Computed values

[GW (G0W0 from PBE)] TiSi2C3 in #119, biaxially strained by -2% in the (001) plane: calculated lowest direct bandgap = 1.312 eV
[PBE+D3(BJ)] ordered AlTe0.25Se0.5S0.25 in #156: calculated lowest direct bandgap = 1.329 eV
[GW (G0W0 from LDA)] rhombohedral BaTiO3 in R3m: calculated lowest direct bandgap = 4.787 eV; vs experiment: BaTiO3 (tetragonal, P4mm): smallest direct gap = 3.13 eV (single crystal, 298 K, from k^2 extrapolation, optical absorption edge)
[PBE+D3(BJ)] LuNaH2F2 in R3m: calculated lowest direct bandgap = 4.231 eV
[HSE06@PBE] KTaO3 in Pm-3m, -3% uniaxial strain along [111]: calculated lowest direct bandgap = 4.304 eV; vs experiment: unstrained KTaO3 (Pm-3m): smallest direct gap = 4.15 eV (295 K, spectroscopic ellipsometry)
[HSE06@PBE] chalcopyrite CdGeP2 in I-42d, +1.5% uniaxial strain along [100]: calculated lowest direct bandgap = 1.499 eV; vs experiment: unstrained CdGeP2 (chalcopyrite, I-42d): band gap = 1.72 eV
[HSE06@PBE] kyanite (Al2SiO5) in P-1, +3% uniaxial strain along [001]: calculated lowest direct bandgap = 7.630 eV; vs experiment: unstrained Al2SiO5 (kyanite, P-1): band gap = 9.4 eV (300 K, normal-incidence specular reflectance)
[LDA (VWN)] Ge3BrI5 in #156: calculated lowest direct bandgap = 1.637 eV
[B3LYP] ordered Mg0.25Zn0.75S in #156: calculated lowest direct bandgap = 3.889 eV; vs experiment: Mg0.25Zn0.75S (alloy, P63mc): band gap = 3.95 eV (film, 300 K, optical transmission)
[HSE06@PBE] rock-salt magnesium telluride, biaxially strained by +0.5% in the (001) plane: calculated lowest direct bandgap = 3.061 eV; vs experiment: unstrained MgTe (F-43m): band gap = 3.5 eV (quoted in the Experimental column of Table 1)
[HSE06@PBE] AlBN2 in #8, biaxially strained by +1% in the (001) plane: calculated lowest direct bandgap = 4.051 eV
[GW (G0W0 from PBE)] zinc-blende gallium(III) arsenide, biaxially strained by +1% in the (110) plane: calculated lowest direct bandgap = 1.141 eV; vs experiment: unstrained GaAs (zincblende, F-43m): band gap = 1.4 eV
[r2SCAN] In3P2As in #156, biaxially strained by +1% in the (0001) plane: calculated lowest direct bandgap = 0.798 eV
[r2SCAN] AlIn4ScN6 in #8: calculated lowest direct bandgap = 1.169 eV
[r2SCAN] TaBiBa2S6 in #225: calculated lowest direct bandgap = 1.413 eV
[HSE06@PBE] AgHF2 in R-3m: calculated lowest direct bandgap = 3.527 eV